| compound | symmetry | case | functional | remark | result | experiment |
|---|---|---|---|---|---|---|
| KTaO3 | Pm-3m | +2% biaxial strain in the (001) plane | rSCAN | - | volume 13.1 Å³ per atom | unstrained KTaO3 (Pm-3m): volume 12.69 Å³/atom (298 K, diffraction) |
| orthorhombic GeHfO4 | Cmmm | uniaxial [001] strain of -2.4%, laterally clamped | SevenNet-l3i5 (machine-learned potential) | - | energy difference ΔE with respect to the unstrained lattice 8.934 meV/atom; tension-positive uniaxial stress -10.80 GPa | - |
| monoclinic ZnAl2P2I2 | C2 | (001)-plane biaxial strain: -2% | PBE | - | volume 27.8 Å³ per atom | - |
| tetragonal Hf2Cd | I4/mmm | - | rev-vdW-DF2 | without LO-TO splitting | ω_max(Γ) 139 cm^-1 | - |
| rhombohedral ordered Sn0.2Si0.8C | R3m | (10-10)-plane biaxial strain: -1.5% | PBE+D3(BJ) | - | computed bandgap 0.55 eV | - |
| cubic PbSiO3 | Pm-3m | - | PBE | - | volume 10.5 Å³ per atom | PbSiO3 (P2/c): volume 14.79 Å³/atom (diffraction) |
| tetragonal NaZnP | P4/nmm | uniaxial [001] strain of +3%, laterally clamped | PBEsol | doubtful | static dielectric constant ε0 18.6 | - |
| monoclinic CoPdNi2Si8 | Cm | (001)-plane biaxial strain: -1.6% | r²SCAN | - | volume 13.3 Å³ per atom | - |
| cubic LaAlO3 | Pm-3m | +2% biaxial strain in the (111) plane | r²SCAN | - | electron effective mass m* 0.58 m0 | - |
| cubic W | Im-3m | (001)-plane biaxial strain: -4.5% | EAM (force field) | - | energy difference ΔE with respect to the unstrained lattice 112.2 meV/atom; average in-plane stress (σxx + σyy)/2 (tensile > 0) -24.32 GPa | - |
| monoclinic ordered Ta0.25Nb0.75P | C2 | +2.25% [100] uniaxial strain | PBEsol | - | volume 15.7 Å³ per atom | - |
| rhombohedral CrSbO3 | R3c | - | PBE+U | - | maximum site-projected spin moment 2.920 μB | - |
| tetragonal WS3 | P4/ncc | - | vdW-DF-C09 | doubtful: it includes the strain energy of another functional's geometry | E_form -0.57 eV atom⁻¹ | - |
| hexagonal Cu2AlBC2 | P-6m2 | - | MACE-MPA-0 (machine-learned potential) | - | volume 10.5 Å³ per atom | - |
| CrN | P-6m2 | +2.4% biaxial strain in the (11-20) plane | PBE | - | volume 8.4 Å³ per atom | unstrained CrN (Fm-3m): volume 8.92 Å³/atom (diffraction) |
| trigonal CoAl2 | P-3m1 | - | PBEsol | - | intraband plasma frequency ωp (E ∥ c) 6.454 eV; (ρλ)_avg over directions 8.674 10⁻¹⁶ Ω m²; ρλ perpendicular to the c-axis 9.354 10⁻¹⁶ Ω m²; ρ × λ parallel to the c axis 7.573 10⁻¹⁶ Ω m² | - |
| TaNbW2C4 | P2/m | -1% biaxial strain in the (100) plane | r²SCAN | - | density of electronic states g(E) within roughly 0.2 eV on either side of the Fermi level 0.378 states/eV per atom; energy difference ΔE with respect to the unstrained lattice 4.150 meV/atom; average in-plane stress (σxx + σyy)/2 (tensile > 0) -6.182 GPa | - |
| wurtzite AlSb | P63mc | +4.5% shear strain between [11-20] and [0001] | PBE | doubtful | orientationally averaged electronic relative permittivity εr,∞ 11.88 | unstrained AlSb (cubic, F-43m): electronic permittivity 10.2 |
| CuAu-ordered AlGaAs2 | P-4m2 | +3% biaxial strain in the (110) plane | PBE | - | energy difference ΔE with respect to the unstrained lattice 13.14 meV/atom; average in-plane stress (σxx + σyy)/2 (tensile > 0) 2.900 GPa | - |
| MnFeCo2 | I-4m2 | on the lattice of MnFePt2 | PBE | - | net magnetization 0.72 Bohr magnetons per atom | - |
| cubic Mo3Ni3B | Fd-3m | - | PBE | - | volume 12.4 Å³ per atom | - |
| trigonal ordered Si0.5Ge0.5 | P3m1 | - | GFN1-xTB (tight binding) | - | volume 23.1 Å³ per atom | - |
| monoclinic MgPdTe4 | P21/c | - | SevenNet-0 (machine-learned potential) | without LO-TO splitting | ω_max(Γ) 189 cm^-1 | - |
| orthorhombic Ga2In3AlN6 | Amm2 | - | PBEsol | - | volume 10.9 Å³ per atom | - |